First-principles data

MoSeTe₃W, nanosheet by GGA-PBEsol (remark: doubtful) => electron affinity 3.51 eV
AlGaLa₂O₆ (R3̄), at the lattice parameters of In₂GaAlO₆ by r2SCAN+rVV10 => electron effective mass 0.74 m_e
ordered AlP₀.₅As₀.₅ (P4̄m2), sheared by +3.6% between the [100] and [001] axes by PET-MAD-S 1.6 (machine-learned potential) => energy relative to the unstrained cell 5.178 meV/atom, shear stress 2.091 GPa
In4PAsSb2 (R3m), -0.5% biaxial strain in the (0001) plane by GGA-PBE => energy relative to the unstrained cell 0.462 meV/atom, mean in-plane stress, positive in tension -0.459 GPa
beta-silicon carbide by MEAM (force field) => energy relative to the Cm structure -164.5 meV/atom
H₆Mg₂Os (Fm3̄m), under biaxial strain of +2% in the (111) plane, other dimensions fixed by HSE06@PBE => calculated band gap 4.55 eV
CaClPSr (P4/mmm) by GGA-PBEsol (remark: without LO-TO splitting) => highest zone-center phonon 251 cm-1
Al₂GaIn₄P₇ (R3m), -2% [0001] uniaxial strain by GGA-PBE => electron effective mass 0.15 m_e
Ge₂PSbTe₅ (P3m1) by DFT-LDA => formation energy -0.03 eV/atom
wurtzite CdS (P63mc) by DFT-LDA (remark: without LO-TO splitting) => highest zone-center phonon 308 cm-1 [observed: CdS (F-43m): highest zone-centre phonon 246 cm⁻¹ (film, 4.1 nm, 100 K, in situ resonant Raman)]
Mo₂NbW (Fm3̄m) by GGA-PBE => formation energy -0.11 eV/atom
Fe₃Sb₄W (P2/m) by SCAN => magnetic moment 0.46 μB/atom